First-principles data

## monoclinic CoTlSi in P21/m, #11
GGA-PBEsol results
mean distance from the Tl site to its 10 nearest neighbours: 2.996 Å

## orthorhombic Ca2GeSe4 in Ama2, #40
r²SCAN results
density: 4.167 g/cm³
mean distance to the nearest neighbour: 2.519 Å
lattice constant a: 10.06 Å
lattice constant b: 10.36 Å
lattice constant c: 7.170 Å
mean distance from the Ca site to its 8 nearest neighbours: 3.178 Å

## Hf2NbVN2 in Pm
r²SCAN results
volume: 13.5 Å³ per atom

## CaSr3Zn2 in P4mm, on the lattice of BaSr3Zn2
HISS results
density of states within about 0.2 eV of the Fermi level: 0.905 states/eV per atom

## hexagonal CaAuSi2 in P63/mmc, #194
r²SCAN results
density of states within about 0.2 eV of the Fermi level: 0.244 states/eV per atom

## triclinic ordered Mo0.75W0.25O3 in P1, #1
r2SCAN+SOC results
volume: 13.2 Å³ per atom

## tetragonal ordered Mg0.5Cd0.25Zn0.25Te in P-42m, #111
GGA-PBEsol results
mean electron mass: 0.12 electron masses

## monoclinic Cs2KCo3Se6 in C2/m, #12, (100) biaxial strain, ε = -1.2%
HSE results
calculated band gap: 1.52 eV

## monoclinic SrMgPO4F in C2/c, #15, using the CaMgPO4F cell parameters
GGA-PBEsol results
remark: without LO-TO splitting
top optical phonon: 1070 cm⁻¹

## rhombohedral ordered LaGa0.5Al0.5 in R3m, #160
HSE06+D3(BJ) results
lowest optical phonon at the zone centre (negative if imaginary): 97.03 cm⁻¹

## trigonal ordered In0.25Ga0.75P in P3m1, #156
GGA-PBEsol results
remark: without LO-TO splitting
top optical phonon: 377 cm⁻¹

## trigonal Na2LiRhH6 in P-3m1, #164, (0001) biaxial strain, ε = +1.6%
GGA-PBEsol results
calculated smallest direct gap: 3.019 eV

## trigonal ordered HfSe1.5Te0.5 in P3m1, #156, uniaxially strained by -2.25% along [1-100]
r2SCAN+D3(BJ) results
mean transverse strain: 0.429 %

## monoclinic Gd2Si2O7 (gadolinium disilicate) in C2/m, #12
r2SCAN+SOC results
remark: doubtful
hole mass (harmonic mean over directions): 1.239 m_e

## PdAl4Si in R-3m
r²SCAN results
density: 3.847 g/cm³
mean distance to the nearest neighbour: 2.516 Å
lattice constant a: 4.222 Å
lattice constant c: 20.34 Å
mean distance from the Pd site to its 8 nearest neighbours: 2.526 Å

## monoclinic Ba2HgSOBr2 in Cm, #8
SevenNet-0 (machine-learned potential) results
bulk modulus: 23 GPa

## monoclinic Rb2BiSbO4 in C2, #5, uniaxially strained by -1.5% along [100]
GGA-PBEsol results
volume: 20.7 Å³ per atom

## monoclinic Sr2SnPbSi in Pm, #6
LDA (VWN) results
calculated band gap: 0.00 eV

## rhombohedral MgZnTiSnO6 in R3, #146
HSE06+BSE results
binding energy of the lowest direct exciton: 0.479 eV
energy of the lowest bright exciton: 4.137 eV
refractive index at 589 nm with excitons: 2.195

## tetragonal Y3Co2Ga in P4/mmm, #123
HSE results
volume: 21.5 Å³ per atom

## triclinic Na2ScInI4Br2 in P-1, #2
r²SCAN results
volume: 37.3 Å³ per atom

## trigonal SnVAsO6 in P312, #149
PET-OMat-S (machine-learned potential) results
remark: not the ground state
elastic constant C44: 96.33 GPa
Poisson's ratio (Hill average): 0.319
longitudinal speed of sound in a polycrystal: 6.723 km/s
transverse speed of sound in a polycrystal: 3.467 km/s
elastic Debye temperature: 520.9 K

## triclinic MgCdGe2BiAs3 in P1, #1
PET-OMat-S (machine-learned potential) results
energy of formation: -0.08 eV per atom

## trigonal Mg2SeI2 in P-3m1, #164
LDA results
calculated band gap: 2.31 eV

## tetragonal K4H3F in I4/mmm, #139, at p = 1.5 GPa
HSE06+BSE results
binding energy of the lowest direct exciton: 0.984 eV
energy of the lowest bright exciton: 3.829 eV
refractive index at 589 nm with excitons: 1.852

## YbPdCu4 in F-43m
MACE-MPA-0 (machine-learned potential) results
volume: 14.6 Å³ per atom

## monoclinic MgSiO3 (magnesium metasilicate) in C2/m, #12
r²SCAN results
volume: 10.0 Å³ per atom
experiment: MgSiO3 (Pbca): volume = 10.42 Å³/atom (diffraction)

## monoclinic Zn3PdAg in C2/c, #15, at p = 7.5 GPa
r²SCAN results
lattice constant a: 4.554 Å
lattice constant b: 13.79 Å
lattice constant c: 4.651 Å
density: 9.799 g/cm³
mean distance to the nearest neighbour: 2.610 Å
shortest distance from Zn to its first shell of neighbours: 2.584 Å

## tetragonal Au2ZnSiTe4 in I-4, #82, using the Ag2ZnSiTe4 cell parameters
r²SCAN results
mean distance to the nearest neighbour: 2.634 Å
mean distance from the Au site to its 4 nearest neighbours: 2.760 Å

## InAl3P2Sb2 in C2
LDA results
calculated smallest direct gap: 1.242 eV

## monoclinic ordered MgSn0.5Ge0.5O3 in C2/m, #12
r²SCAN results
lowest optical phonon at the zone centre (negative if imaginary): 80.21 cm⁻¹
mean electronic relative permittivity: 3.734
long-wavelength refractive index (mean over directions): 1.932

## Na2OsZnC6N6 in Fm-3m
r²SCAN results
mean electron mass: 0.72 electron masses